DFT results

DFT-PBE gives Hf2Ni2Sn (P4/mbm) a volume of 17 Å³/atom.
DFT-r2SCAN predicts that HfMo2N3 (P-6m2) has a volume of 11 Å³/atom.
r2SCAN+rVV10 gives the Li-Hg compound Li3Hg (Pm-3m) a volume of 17 Å³/atom. Measurements on Li3Hg (Fm-3m) find a volume of 17.65 Å³/atom (diffraction).
DFT-PBEsol gives tantalum niobium selenide (TaNbSe5) (Amm2) (at 1 GPa) a volume of 27 Å³/atom.
PET-OMat-S (machine-learned potential) gives InGa2P2As (I-4m2) a volume of 24 Å³/atom.
PET-OMat-S (machine-learned potential) predicts that platinum iridium silicide (Pt3IrSi4) (Cm) (-1% uniaxial strain along [001]) has a volume of 15 Å³/atom.
DFT-PBEsol predicts that RuSi2 (Fm-3m) has a volume of 15 Å³/atom.
DFT-PBEsol predicts that tetragonal BaTiO3 (P4mm) (remark: doubtful) has a volume of 13 Å³/atom. Experimentally, it has a volume of 12.86 Å³/atom (diffraction).
rev-vdW-DF2 gives InS (P63/mmc) a volume of 27 Å³/atom. In the lab, InS (Pnnm) shows a volume of 23.29 Å³/atom (diffraction).
DFT-PBEsol predicts that scandium indium gallium nitride (ScIn2GaN4) (Cm) (-1.5% biaxial strain in the (001) plane) has a volume of 14 Å³/atom.
DFT (LDA) gives WO3 (P4/nmm) a volume of 13 Å³/atom. As measured, it has a volume of 13.83 Å³/atom (diffraction).
PET-OMAD-S (machine-learned potential) gives titanium iridium oxide (TiIr3O8) (C2/m) (at 2.5 GPa) a volume of 10 Å³/atom.
PET-OMat-S (machine-learned potential) predicts that B4SbP3 (P-43m) (+2% biaxial strain in the (110) plane) has a volume of 14 Å³/atom.
MACE-MPA-0 (machine-learned potential) predicts that Sn5Ge3Si4 (P3m1) has a volume of 27 Å³/atom.
SevenNet-0+D3(BJ) (machine-learned potential) predicts that H12CuSiN2O6 (P-1) has a volume of 7 Å³/atom.
SevenNet-0 (machine-learned potential) gives W2MoO9 (Cmmm) (+3% uniaxial strain along [001]) a volume of 15 Å³/atom.